First-principles data

When a Fe4Tc(0 1 0) slab (Fmmm) is calculated with r2SCAN, the surface energy is 2.5 J/m². When an ordered CaSn0.0625Ge0.9375N2(1 0 0) slab (I-4) is calculated with r2SCAN, the surface energy is 2.1 J/m². We ran r²SCAN+rVV10 on an As2Se2S(2 0 1) slab (C2/m) and found that its surface energy is 0.2 J/m². We ran r2SCAN on La4Ni3Ge (Pmm2) and found that its density is 7.07 g/cm³, its energy above competing phases is 43 meV/atom, its cohesive energy is 4.63 eV/atom and its states at Fermi level is 0.77 per eV per atom. When ordered BaZn2Sn1.5Si0.5 (P4mm) is calculated with r2SCAN, the volume is 25 Å³ per atom. When an Al6NbZr(1 1 3) slab (P4/mmm) is calculated with r2SCAN, the work function is 4.0 eV. When V15TaSi8O56 (R3) is calculated with HSE06, the computed band gap with spin-orbit coupling is 3.92 eV. When TaLu12Sb3O28 (C2/m) is calculated with r²SCANh, the energy of formation is -3.3 eV per atom. When CuGePTe (R3m) is calculated with RPBE (remark: on (01−12)), the double layer's capacitance in RPBE is 13.4 μF/cm² and the potential of zero charge in RPBE is 0.27 V. When an Al2Cr5C3(01-12) slab (R-3m) is calculated with the study of adsorption in BEEF-vdW (on RPBE's structures), the spread of the adsorption energy of H over BEEF-vdW's ensemble is 0.13 eV. When Ag16Ge7RuO24 (P1) is calculated with r2SCAN, the shear modulus is 15 GPa and the Young's modulus is 42 GPa. We ran r2SCAN on Zn6CuMn (P4/mmm) and found that its elongation of the equilibrium shape is 1, its flatness of the equilibrium shape is 1.08, its mean surface energy of the equilibrium shape is 0.98 J/m², its formation energy of a 5 nm particle is 0.044 eV per atom, its sphericity of the equilibrium shape is 0.89 and its share of the equilibrium shape on {001} is 0.1 %. When a Sn3AgK(1 1 4) slab (I4mm) is calculated with r²SCAN+rVV10, the surface energy is 0.6 J/m². When CdBaS2 (Pnma) is calculated with r²SCAN+rVV10, the bulk modulus is 47 GPa. When CeNi(BO3)2 (R-3) is calculated with r²SCAN+U, the density is 4.95 g/cm³ and the energy above competing phases is 29 meV/atom. When Hf2ScN3 (P-3m1) is calculated with PBEsol, the surface energy of the lowest termination of the easiest face is 1.65 J/m² and the work function of the lowest termination of the easiest face is 2.21 eV. We ran r2SCAN on SrGaSiH (P3m1) and found that its energy of formation is -0.5 eV per atom. When Li4GeO4 (Cmcm) is calculated with HSE06, the energy of formation is -2.1 eV per atom. We ran r2SCAN on the point defect N_i in RhNi3La4 (Pmm2) and found that its binding energy of one added N atom is 1.77 eV, its volume that one added N atom takes up is 13.9 Å³ and its change of the cell's net moment with one N atom added is 0.00 μB. When the (01-18) surface of MnPd4Al3 (R-3m) is calculated with r2SCAN, the surface energy is 1.4 J/m². When BiIn2Pt3 (Cmcm) is calculated with r²SCAN+rVV10, the bulk modulus is 134 GPa. We ran r2SCAN on a Mn5Ge(1 3 1) slab (Cmmm) and found that its surface energy is 1.4 J/m². We ran r2SCAN on La2CaSb2 (P4/mbm) and found that its volume is 33 Å³ per atom. We ran PBEsol on Hf5BN4 (I4/m) and found that its mean surface energy of the equilibrium shape is 1.801 J/m², its flatness of the equilibrium shape is 1, its elongation of the equilibrium shape is 1.03, its sphericity of the equilibrium shape is 0.82 and its formation energy of a 5 nm particle is -1.484 eV per atom. When SrIr2Ge2 (I4/mmm) is calculated with PBEsol, the energy of formation is -0.7 eV per atom. We ran r²SCAN+rVV10 on CdGeN2 (Pna21) and found that its density is 6.78 g/cm³, its energy above competing phases is -29 meV/atom and its cohesive energy is 3.89 eV/atom. We ran r²SCAN for the defects, against the other code's G0W0 band edges on zircon-type ZrSiO4 and found that its p-type doping limit above G0W0's valence-band top is 1.53 eV and its n-type doping limit below G0W0's conduction-band bottom is 0.53 eV. We ran r2SCAN on an Os17Zr54(2 1 1) slab (Immm) and found that its work function is 3.5 eV. We ran r2SCAN on Zn4Rh3Li (I4/mmm) and found that its volume is 13 Å³ per atom. We ran r²SCAN+rVV10 on Na3PS4 (I-43m) (spin-paired calculation) and found that its computed band gap is 2.6 eV. In experiments on Na3PS4 (P-421c), the band gap is 4.05 eV (powder, UV-vis diffuse reflectance). We ran HSE06 on AgTbBaS3 (C2/m) (remark: 4f levels left out) and found that its computed least direct gap is 1.92 eV. We ran r²SCAN+rVV10 on K2AuBi (Cmcm) and found that its volume is 34 Å³ per atom.